Computed values

crystal; space group; case; experimental value; functional; volume [Å³ per atom]
K2WAuF6; No. 225; -; -; CHGNet 0.3.0 (machine-learned potential); 23.0
Mo2IrCu; No. 25; at 8 GPa; -; RPBE; 14.2
ZrAg5Sn2; No. 25; +2% biaxial strain in the (100) plane; -; GGA-PBEsol; 19.2
CsPbI2Br; P4/mmm; -; CsPbI2Br (P21/m): volume = 48.16 Å³/atom (295 K, diffraction); PET-MAD-S 1.6 (machine-learned potential); 47.8
ScIn2AlO6; No. 146; +2% uniaxial strain along [1-100]; -; GGA-PBEsol; 11.3
MoRu; No. 166; -; -; GGA-PBE; 14.8
MoN (molybdenum mononitride); No. 194; -; MoN (P63mc): volume = 10.01 Å³/atom (diffraction); PET-OMat-S (machine-learned potential); 10.1
Fe3Si (triiron silicide); No. 221; -; Fe3Si (Fm-3m): volume = 11.24 Å³/atom (diffraction); r²SCAN; 11.6